crystal; symmetry; case; experiment; theory; remark; formation energy from the elements [eV/atom]
TiWSe4; P-6m2; -; -; PBE+D3(BJ); -; -0.76
OsVNa2O6; R-3; -; -; PBEsol; -; -1.83
In2GaAlP4; P-4m2; -; -; r2SCAN; -; -0.48
SiIrGe; P63/mmc; -; -; PET-MAD-S 1.6 (machine-learned potential); -; 0.58
FeTa5B4; P-3m1; -; -; PBE; -; -0.39
W3HfO8; C2/m; -; -; PBE+rVV10L; doubtful: it includes the strain energy of another functional's geometry; -2.22
BTaC2; P63mc; -; -; r²SCAN+rVV10; -; 0.45
Ge2ZrSnO6; P4/mmm; -; -; MACE-MPA-0 (machine-learned potential); -; -1.63
NbW2Ge2Si4; C2/m; -; -; PET-OMAD-S (machine-learned potential); -; -0.36
hexagonal FeTe; P63/mmc; initial structure: P63/mmc; -; PBEsol; -; -0.02
RuMgO3; R-3; -; -; r²SCAN+rVV10; doubtful: it includes the strain energy of another functional's geometry; -1.91
CuPt-type AgPt; -; -; -; PBEsol; doubtful: it includes the strain energy of another functional's geometry; -0.02
antifluorite Rb2S; Fm-3m; -; formation enthalpy -362 kJ/mol (298 K, thermochemical tables); PBEsol; -; -1.03
ordered VMoGe1.5Si2.5; Amm2; -; -; PBEsol; -; -0.42
CoNi3N; R3m; -; -; PBEsol; doubtful: it includes the strain energy of another functional's geometry; 0.20
MoP; P-6m2; -; -; PBE; -; -0.67
NiRh5Co10; Pm; -; -; r²SCAN+rVV10; doubtful: it includes the strain energy of another functional's geometry; 0.00
AlAg2Pt2As; P4mm; -; -; PBE; doubtful: it includes the strain energy of another functional's geometry; -0.22
PtVSe2Te2; P2/m; -; -; PET-OMat-S (machine-learned potential); doubtful: it includes the strain energy of another functional's geometry; -0.35
ordered W0.75Mo0.25Se2; P-6m2; -; -; r²SCAN+rVV10; -; -0.65
TaHfC2; R-3m; -; -; PBEsol; -; -0.90
YScO3; P3m1; -; -; PBEsol; -; -3.58
Al2InScO6; R3; -; -; PBEsol; -; -2.86
Cu2InGaO4; Imm2; -; -; SCAN; doubtful: it includes the strain energy of another functional's geometry; -1.42
Pd8CoFe2Mn; Pmm2; -; -; PBE; -; -0.11
InAuSbCl; Pmn21; -; -; MACE-MPA-0 (machine-learned potential); doubtful: it includes the strain energy of another functional's geometry; -0.24
ordered Hf1.5Zr1.5O; C2; -; -; SevenNet-l3i5 (machine-learned potential); -; -1.37
CaPbO2; Pmma; -; -; PBEsol; -; -2.00
Al2Ta3Ti3C4; P3m1; -; -; PBEsol; -; -0.78
Na3AsS4; P-43m; -; -; PBEsol; -; -0.72
C3Si7; R3m; -; -; LDA; doubtful: it includes the strain energy of another functional's geometry; 0.23
Sn5Mn3Pr2; Ibam; -; -; PBE; -; -0.25